First-principles data

rhombohedral COTe (space group R3m, rhombohedral), +2% uniaxial strain parallel to [11-20] by vdW-DF-cx -> volume 28 Å3/atom
rhombohedral AuAg3S2 (space group R32, rhombohedral) by MACE-MPA-0 (machine-learned potential) -> stiffness matrix element C44 0.98 GPa, ν_VRH 0.462
orthorhombic LiPtLa2 (space group Pmc2_1, orthorhombic) by GGA-PBEsol -> electronic DOS in a window of about ±0.2 eV centered on the Fermi energy 0.969 states/eV per atom
orthorhombic W3Al (space group Immm, orthorhombic) by MACE-MPA-0 (machine-learned potential) -> ΔH_f 0.0 eV per atom
cubic Ni4TiMg (space group F-43m, cubic), keeping the MgZrNi4 lattice by GGA-PBEsol -> bulk modulus K 134 GPa
gamma-ZrH, under biaxial strain of +1.6% in the (001) plane by rSCAN -> electronic DOS in a window of about ±0.2 eV centered on the Fermi energy 0.459 states/eV per atom, energy difference ΔE with respect to the unstrained lattice 3.475 meV/atom, average in-plane stress (tensile positive) 2.718 GPa
orthorhombic ZrMnCu2S4 (space group Fmm2, orthorhombic) by GGA-PBEsol -> ΔH_f -0.7 eV per atom
tetragonal Ag2LaO4 (space group I4_1/a, tetragonal), under biaxial strain of -0.75% in the (001) plane by r²SCAN -> unit-cell edge length a 6.039 Å, lattice parameter c 10.47 Å, density 7.282 g/cm³, mean nearest-neighbour (NN) spacing 2.121 Å, min. Ag–1NN distance 2.055 Å, d_max from Ag to its first coordination shell 2.080 Å
tetragonal NbHfO4 (space group I-4m2, tetragonal) by r2SCAN+rVV10 (remark: doubtful: it includes the strain energy of another functional's geometry) -> ΔH_f -3.3 eV per atom
cubic Y3SiC (space group Pm-3m, cubic) by PET-OMat-S (machine-learned potential) -> Voigt–Reuss–Hill shear modulus 65.35 GPa, Young's modulus (Voigt–Reuss–Hill average) 155.6 GPa, stiffness matrix element C11 194.3 GPa, stiffness matrix element C12 28.41 GPa, stiffness matrix element C44 55.68 GPa, ν_VRH 0.190
UPdAs2 (space group P4/nmm) by r²SCAN -> magnetic moment per atom 0.4 μB/atom
trigonal Mg2Pb4Se5Te (space group P-3m1, trigonal), biaxially strained by +2.4% in the (11-20) plane, cell otherwise fixed by r²SCAN -> effective mass of electrons 0.28 m_e
tetragonal Ga4Zn3Sr2Si (space group P-4m2, tetragonal), under biaxial strain of +1.6% in the (001) plane by GGA-PBEsol (remark: doubtful) -> electronic DOS in a window of about ±0.2 eV centered on the Fermi energy 0.269 states/eV per atom, energy difference ΔE with respect to the unstrained lattice 2.514 meV/atom
Mo3Te4 (space group R-3) by HSE -> volume 26 Å3/atom; vs lab value: volume 24.94 Å³/atom (293 K, diffraction)
trigonal In2Pd2AgNi (space group P3m1, trigonal) by WC -> electronic DOS in a window of about ±0.2 eV centered on the Fermi energy 0.442 states/eV per atom
orthorhombic Au2SiSe3 (space group Cmc2_1, orthorhombic) by GGA-PBEsol -> min. optical phonon freq. at Γ (imag. as negative) 29.39 1/cm
Pd3In (space group Fm-3m) by AM05 -> electronic DOS in a window of about ±0.2 eV centered on the Fermi energy 0.411 states/eV per atom, Fermi-surface average of v_F 6.516 10⁵ m/s
orthorhombic Ga2Pt4ZrMg (space group Amm2, orthorhombic), under biaxial strain of +1% in the (001) plane by r²SCAN -> d_max from Zr to its first coordination shell 2.958 Å, lattice strain perpendicular to the (001) planes -1.284 %
orthorhombic InAu6Cu2 (space group Immm, orthorhombic) by GGA-PBEsol -> electronic DOS in a window of about ±0.2 eV centered on the Fermi energy 0.307 states/eV per atom
Ta3WB3 (space group R3m), at 12 GPa by MGGAC -> electronic DOS in a window of about ±0.2 eV centered on the Fermi energy 0.367 states/eV per atom
MgZn3Cd2S2Se4 (space group Cm) by PBEsol+D3(BJ) -> computed E_g 1.0 eV
hexagonal TiZr3Sb4 (space group P-6m2, hexagonal), P-6m2 ordering, 50% unlike pairs by GGA-PBEsol -> volume 23 Å3/atom
trigonal Tm2O2Te (space group P-3m1, trigonal) by r²SCAN -> magnetic moment per atom 0.7 μB/atom
cubic RuCrTi2 (space group Fm-3m, cubic) by SevenNet-l3i5 (machine-learned potential) -> volume 14 Å3/atom